DFT results

Within PET-OMat-S+D3(BJ) (machine-learned potential), Y2ScAlN4 (R3m) (ordered R3m structure with 30% unlike-atom pairs) is found to have a formation energy per atom of -1.71 eV atom⁻¹.
Within AM05, Sc3Ga2Al3N8 (Pm) (remark: doubtful: it includes the strain energy of another functional's geometry) is found to have a formation energy per atom of -1.19 eV atom⁻¹.
When MoO3 (orthorhombic alpha-MoO3, Pnma) is measured, the smallest direct gap is 3.2 eV (nanostructure, diffuse reflectance spectroscopy). alpha-MoO3 (Pnma) ([010], [100] shear strain component = +3.6%) was studied in PBE0@PBE, where its calculated direct band gap equals 4.949 eV.
ordered Mg0.5Zn0.5O (R-3m) (ε_biax = -1.5% in the (0001) plane) was studied in PBE, where its lowest q = 0 optical phonon frequency ν_opt (minus sign if imaginary) equals 156.0 cm⁻¹.
vacancy-ordered double perovskite Cs2SnCl6 (Fm-3m) (+2.4% (001) biaxial strain, out-of-plane dimension fixed) was studied in PBEsol, where its electron effective mass m* equals 0.60 m0.
In the lab, unstrained C (hexagonal diamond, P63/mmc) shows a density of 3.51 g/cm³ (theoretical density). In the lab, unstrained C (rhombohedral graphite, R-3m) shows a = 2.461, c = 10.062 Å. rhombohedral graphite (C) (R-3m) (ε_biax = +0.75% in the (0001) plane) was studied in rev-vdW-DF2, where its lattice constant a equals 2.484 angstrom, its unit-cell edge length c equals 9.989 angstrom, its volumetric mass density equals 2.242 g cm⁻³, its mean nearest-neighbour distance equals 1.434 angstrom, its shortest C–neighbor distance in the first coordination shell equals 1.434 angstrom and its distance from carbon to the furthest atom in its first coordination sphere equals 1.434 angstrom.
Within r2SCAN, V6BC3 (Amm2) is found to have an atomic volume of 9.3 Å³ per atom.
Within PET-OMat-S+D3(BJ) (machine-learned potential), ZrGeTe (P4/nmm) (uniaxial [001] strain of -1.2%) is found to have a strain energy of 1.418 meV/atom and a σ_uniaxial (tensile > 0) of -1.808 GPa.
ordered In0.5Al0.5P (P-4m2) (uniaxial [110] strain of -1%) was studied in PET-OMAD-S+D3(BJ) (machine-learned potential), where its lowest q = 0 optical phonon frequency ν_opt (minus sign if imaginary) equals 82.96 cm⁻¹.
Within PET-OMat-S (machine-learned potential), AuSnTeSe (R3m) is found to have a c44 of 12.44 GPa, an isotropic Poisson ratio (VRH) of 0.388, a v_L (polycrystal) of 2.941 km s⁻¹, a speed of sound (shear waves, polycrystal) of 1.256 km s⁻¹ and a Debye characteristic temperature from elastic data of 143.3 K.
Within PBEsol, Pb2SbTaO6 (Amm2) is found to have an electron effective mass m* of 0.60 m0.
Within rSCAN, O3-NaScO2 (R-3m) (+4.5% (0001) biaxial strain, out-of-plane dimension fixed) is found to have a strain energy of 47.74 meV/atom and a mean in-plane stress (negative in compression) of 13.55 GPa.
Within PET-OMat-S (machine-learned potential), Ga5AlAs6 (Cm) is found to have a lowest q = 0 optical phonon frequency ν_opt (minus sign if imaginary) of 55.76 cm⁻¹.
Y3InC (Pm-3m) (+2.4% (110) biaxial strain, out-of-plane dimension fixed) was studied in PET-OMat-S (machine-learned potential), where its strain energy equals 15.72 meV/atom and its mean in-plane stress (negative in compression) equals 4.198 GPa.
BaFCl (P4/nmm) was studied in PBE, where its calculated direct band gap equals 5.449 eV.
In experiments on unstrained Co2SiO4 (Pnma), the volume is 10.62 Å³/atom (diffraction). Within rigid-ion Morse (force field), gamma-Co2SiO4 (ε_biax = +2.4% in the (110) plane) is found to have an atomic volume of 10.0 Å³ per atom.
Within LDA, ScGe2SbS5 (P3m1) is found to have an atomic volume of 20.0 Å³ per atom.
BaSrTi2O6 (P4/mmm) was studied in r2SCAN (remark: doubtful), where its harmonic mean of the directional hole effective masses equals 1.195 m0.
Within LDA, Cr5Te8 (P-3m1) (pressurized to 2 GPa) is found to have an atomic volume of 22.5 Å³ per atom.
Within rev-vdW-DF2, LiFeAs (P4/nmm) (uniaxial [001] strain of +1.5%) is found to have a density of states within about 0.2 eV of the Fermi energy of 0.624 states/eV per atom, a spin polarisation near the Fermi level of -36.90 % and a largest local spin magnetic moment μ_spin of 0.327 μB.
Within LDA, ordered Ge0.4Si0.6 (R3m) (ε_biax = +1% in the (0001) plane) is found to have a harmonic mean of the directional hole effective masses of 0.139 m0.
Within PET-OMat-S (machine-learned potential), PdFe (Pm-3m) (remark: not the ground state) is found to have an atomic volume of 14.1 Å³ per atom.
Pb3ZrSn2O9 (Pmm2) (ε_biax = +0.5% in the (001) plane) was studied in HSE06@PBE, where its calculated band gap equals 3.08 eV.
Within PET-OMat-S (machine-learned potential), In2GaAl3Sb6 (P3m1) is found to have a c44 of 19.65 GPa, an isotropic Poisson ratio (VRH) of 0.273, an empirical Vickers hardness estimate of 3.513 GPa, a v_L (polycrystal) of 3.955 km s⁻¹, a speed of sound (shear waves, polycrystal) of 2.209 km s⁻¹ and a Debye characteristic temperature from elastic data of 230.0 K.